Q: What does r2SCAN+SOC give for HfZrTi4N6 in C2/m?
A: The DOS within ~0.4 eV of EF is 0.376 states/eV per atom.

Task: estimate the PBEsol result for tetragonal Sn3Si in P-4m2.
Answer: calculated density 6.616 g/cm3, ⟨dNN⟩ 2.876 Å, a 5.591 Å, c-axis lattice parameter 3.085 Å, Sn–neighbour distance averaged over the 6 closest atoms 2.985 Å and Si–neighbour distance averaged over the 6 closest atoms 2.922 Å

Task: estimate the rSCAN result for a two-dimensional (2D) nanosheet of 3R-MoS2 (2-layer stack) (remark: doubtful).
Answer: CBM depth below vacuum 4.5 eV
In experiments on MoS2 (P63/mmc), the electron affinity is 4 eV.

Task: estimate the r2SCAN+rVV10 result for the (010) surface of Ba2PdO3 in Immm (6.2 Å film) (remark: doubtful: it includes the strain energy of another functional's geometry).
Answer: surface energy per unit area 1.2 J/m2

Q: What does PBEsol give for rhombohedral ZnCdSe2(11-20) in R3m (film thickness 4.1 Å)?
A: The ⟨dNN⟩ is 2.419 Å, the slab thickness d between the centres of the outermost atoms is 2.694 Å and the minimum interatomic distance is 2.363 Å.

Task: estimate the HSE06@PBE result for the (010) surface of Au2O3 in Fdd2 (13.0 Å film) (remark: doubtful: the step to a band edge, which was taken from another method's bands, may not hold here).
Answer: CBM depth below vacuum 6.4 eV

Task: estimate the PBE result for a neutral missing carbon atom (VC) (site 3 of 3) in rhombohedral Ti8C5 in R-3m (supercell size: 26 atoms, chemical potential limit: C-rich) (remark: doubtful: it includes the strain energy of another functional's geometry).
Answer: energy of formation 2.0 eV

Task: estimate the PBE result for Ti2CN in I41/amd.
Answer: DOS within ~0.4 eV of EF 0.311 states/eV per atom

Task: estimate the PBEsol result for aluminum replacing silicon (AlSi) (site 1 of 2) in monoclinic SnGe3Si2N8 in Pm (1-in-4 replacement) (remark: doubtful: the moment doesn't fit the electron count, so bands are partly filled on this k-mesh).
Answer: calculated largest energy gap near the Fermi level 2.006 eV and calculated E_LUMO − E_HOMO 0.000 eV

Task: estimate the PBEsol result for fluorine replacing oxygen (FO) in t-ZrO2 (1-in-16 replacement).
Answer: calculated largest energy gap near the Fermi level 3.912 eV and calculated E_LUMO − E_HOMO 0.000 eV
Experiment gives undoped ZrO2 (tetragonal, P42/nmc) a band gap of 5.8 eV.

Q: What does MS2 give for fcc Zr(001) (film thickness 8.9 Å) (remark: doubtful: it includes the strain energy of another functional's geometry)?
A: The surface energy per unit area is 1.6 J/m2.
In experiments on Zr (α (hcp), P63/mmc), the mean surface energy is 1.9 J/m².

Task: estimate the LDA result for cobalt replacing nickel (CoNi) in orthorhombic NiPtSi2 in Pmn2_1 (1-in-8 replacement).
Answer: a 3.473 Å, cell length b 5.286 Å, c-axis lattice parameter 5.724 Å, mean distance between the dopant and its 10 nearest neighbours 2.528 Å and per-atom volume change ΔV/V0 -0.283 %

Task: estimate the PBE result for alpha-Si3N4 (remark: doubtful).
Answer: formation enthalpy -1.0 eV per atom
Experiment gives it a formation enthalpy of -828.9 kJ/mol, or -1.227 eV/atom (α).

Q: What does RPBE give for a two-dimensional (2D) nanosheet of GaIn2Sb3Te9 (remark: doubtful: it includes the strain energy of another functional's geometry)?
A: The mixing enthalpy ΔH_mix with respect to InSbTe3 and GaSbTe3 in the same 2D structure is -0.186 meV per atom.

Q: What does PW91 give for the (0001) surface of AuAg3 in P63/mmc (7.2 Å film) (remark: doubtful: it includes the strain energy of another functional's geometry)?
A: The surface energy per unit area is 0.8 J/m2.

Task: estimate the PBEsol result for a neutral Li interstitial in CoNiO3 in R-3 (40-atom cell).
Answer: maximum host-atom displacement 0.157 Å

Task: estimate the revTPSS result for a neutral Sb vacancy (site 1 of 2) in a sheet of GeSb2STe3 (28-atom cell, from the pure elements) (remark: doubtful: it includes the strain energy of another functional's geometry).
Answer: energy of formation 0.9 eV

Task: estimate the PBEsol result for rhombohedral Zr3CN(0001) in R-3 (film thickness 21.1 Å).
Answer: DOS within ~0.2 eV of EF 0.697 states/eV per atom

Q: What does HSE06@PBE give for magnesium replacing indium (MgIn) (4-fold site) in monoclinic In2S3 in Cc (x_Mg = 25%) (remark: doubtful)?
A: The calculated largest energy gap near the Fermi level is 1.288 eV.
Measurements on undoped In2S3 (beta, tetragonal, I41/amd) find a band gap of 2.0 eV (single crystal, optical absorption).

Task: estimate the PBEsol result for a neutral missing yttrium atom (VY) (site 2 of 2) in orthorhombic AlSc2Y2PN4 in Imm2 (30 atoms per supercell) (remark: doubtful: the moment doesn't fit the electron count, so bands are partly filled on this k-mesh).
Answer: net spin magnetisation per cell 0.608 Bohr magnetons and highest spin moment of any atom 0.111 Bohr magnetons

Q: What does PBE+D3(BJ) give for trigonal PbSiN2 in P3m1 (remark: doubtful)?
A: The CBM effective mass is 0.59 m0.

Task: estimate the PBE result for monoclinic AlGaIn4As5P in Cm.
Answer: formation enthalpy -0.3 eV per atom

Q: What does PBE0@PBE give for monoclinic NbTaLi2N4(010) in C2/m (film thickness 7.6 Å)?
A: The calculated minimum direct band gap is 2.443 eV.

Task: estimate the PET-OMat-S (machine-learned potential) result for a neutral Se-on-Ge antisite (site 3 of 4) in Ge4SSe3 in Pm (32-atom cell, from the pure elements) (remark: doubtful: it includes the strain energy of another functional's geometry).
Answer: energy of formation 1.5 eV

Task: estimate the MACE-MPA-0 (machine-learned potential) result for Ba2CaB2O6 in C2/m.
Answer: atomic volume 15 Å3/atom
In the lab, Ba2CaB2O6 (C2/m) shows a volume of 13.76 Å³/atom (diffraction).

Task: estimate the PBE0@PBE result for orthorhombic Ta2O5(010) in Pmmn (film thickness 13.0 Å).
Answer: IP 7.2 eV

Q: What does PET-OMAD-S (machine-learned potential) give for lutetium replacing zirconium (LuZr) (site 1 of 2) in a sheet of TaZr2HfS8 (1-in-4 replacement)?
A: The ΔE_sub is 0.1 eV.

Task: estimate the r²SCAN result for a neutral oxygen interstitial defect (O_i) in trigonal TaN in P-3m1 (36 atoms per supercell).
Answer: DOS within ~0.4 eV of EF 0.277 states/eV per atom

Task: estimate the PBE result for lead replacing tin (PbSn) (10-fold site) in rhombohedral Sn4AuPt in R-3m (1-in-16 replacement) (remark: doubtful).
Answer: DOS within ~0.4 eV of EF 0.480 states/eV per atom

Task: estimate the r²SCAN result for a neutral Zn vacancy in MgZnO2 in R-3m (28-atom cell).
Answer: net spin magnetisation per cell 2 Bohr magnetons and highest spin moment of any atom 0.152 Bohr magnetons

Task: estimate the TPSS result for cubic TiSrO3 in Pm-3m.
Answer: calculated largest energy gap near the Fermi level 1.947 eV and calculated E_LUMO − E_HOMO 1.947 eV
Experiment gives TiSrO3 (Pm-3m) a band gap of 3.2 eV (powder, photoelectrochemical photocurrent spectrum).

Task: estimate the PET-OMat-S (machine-learned potential) result for cubic GaFe(110) in Pm-3m (film thickness 6.1 Å).
Answer: surface energy per unit area 1.1 J/m2